Calculated properties

Crystal  Space group  System  Functional  Remark  Result  measured
Zr2Si  I4/mcm  Ga substituting for Si, 1 in 8  GGA-PBEsol  -  lattice parameter a 6.565 angstrom; cell length c 5.285 angstrom; average bond length at the dopant site (10 nearest neighbors) 2.791 angstrom; volume change per atom 0.570 %  -
L10 NiCu  P4/mmm  -  r²SCAN  -  volume per atom 11 Å³ per atom  -
LiBaGaP₂  I-4m2, tetragonal  (100) facet, 7.9 Å thick  PBE+D3  -  electron affinity (EA) 3.8 eV  -
Hf2ZrCN2  I4/mmm  (001) surface, 20.8 Å film  GGA-PBE  -  work function φ 2.5 eV  -
ordered Cd₀.₈Zn₀.₂Te  Imm2, orthorhombic  (100) facet, 9.2 Å thick  r²SCAN  -  calculated E_gap 1.9 eV  Cd0.8Zn0.2Te (alloy, F-43m): optical gap = 1.57 eV (300 K, transmission cut-on energy, optical transmission)
Ge₂BiSb₃Te₈  Pm, monoclinic  -  rev-vdW-DF2  -  formation energy from the elements -0.1 eV per atom  -
GaAl4As5  Cm  (010) surface, 6.0 Å film  PET-OMat-S (machine-learned potential)  -  surface energy σ 0.7 J/m2  -
CdMnTi2O6  Pc  Ga substituting for Cd, 1 in 4  GGA-PBEsol  not the ground state; doubtful: the moment doesn't fit the electron count, so bands are partly filled on this k-mesh  net spin magnetisation per cell 19.92 Bohr magnetons; maximum local spin moment 3.986 Bohr magnetons  -
ordered Ta₀.₂₅Nb₀.₇₅S₂  P-3m1, trigonal  -  rVV10  -  bulk modulus K 46 GPa  -
wurtzite boron nitride  -  (11-20) facet, 5.1 Å thick  r²SCAN  -  valence band maximum below the vacuum level 6.8 eV  -
HfTaS₂Te₂  P2/m, monoclinic  isolated sheet, 1L  PBE+D3(BJ)  -  density of states N(E) averaged over approximately EF ± 0.2 eV 0.514 states/eV per atom  -
magnesium germanium nitride  P3m1, trigonal  (11-20) facet, 6.5 Å thick  GGA-PBE  -  surface energy σ 1.1 J/m2  -
Sc₂AlN₃  I4/mmm, tetragonal  (001) facet, 6.5 Å thick  PW91  -  electron affinity (EA) 2.3 eV  -
In₂AlP₂Sb  Imm2, orthorhombic  neutral indium vacancy (V_In) (next to 4 P), pure-element reservoirs, 30-atom supercell  r²SCAN  doubtful: it includes the strain energy of another functional's geometry  formation energy E_f 4.1 eV  -
BiSbTe3  -  neutral Te vacancy (next to 2 Bi and 1 Sb) in a sheet, 20-atom cell, from the pure elements  GGA-PBEsol  -  formation energy E_f 1.3 eV  -
ordered Ge₀.₅Si₂.₅N₄  Pm, monoclinic  neutral germanium-on-nitrogen antisite (Ge_N) (site 6 of 8), pure-element reservoirs, 28-atom supercell  RPBE  doubtful: it includes the strain energy of another functional's geometry  formation energy E_f 7.7 eV  -
molybdenum mononitride  P6₃/mmc, hexagonal  bismuth-on-molybdenum substitution (Bi_Mo) (site 1 of 2), 1 in every 16 substituted  GGA-PBE  -  density of states N(E) averaged over approximately EF ± 0.4 eV 0.415 states/eV per atom  -
SnO2  -  sheet  GGA-PBE  -  valence band maximum below the vacuum level 8.3 eV  -
Rb₂PtCl₃Br₃  R3m, rhombohedral  -  HSE06@PBE  -  calculated E_gap 2.7 eV  -
TaTi₃Si₄  Pmmm, orthorhombic  -  r²SCAN  -  density of states N(E) averaged over approximately EF ± 0.4 eV 0.534 states/eV per atom  -
Rb₂OsBr₆  Fm-3m, cubic  (111) facet, 6.0 Å thick  GGA-PBEsol  -  average nearest-neighbor distance 2.702 angstrom; film thickness (nucleus to nucleus) 2.880 angstrom; shortest interatomic distance 2.480 angstrom  -
Cu2GaBSe4  I-4  neutral Se interstitial, 32-atom cell, from the pure elements  GGA-PBE  doubtful: it includes the strain energy of another functional's geometry  formation energy E_f 3.3 eV  -
ErVO4  I41/amd  -  PET-OMat-S (machine-learned potential)  -  volume per atom 13 Å³ per atom  volume = 13.17 Å³/atom (diffraction)
stishovite (silicon(IV) oxide)  -  (110) facet, 11.9 Å thick  GGA-PBEsol  -  average nearest-neighbor distance 1.731 angstrom; film thickness (nucleus to nucleus) 11.34 angstrom; shortest interatomic distance 1.672 angstrom  -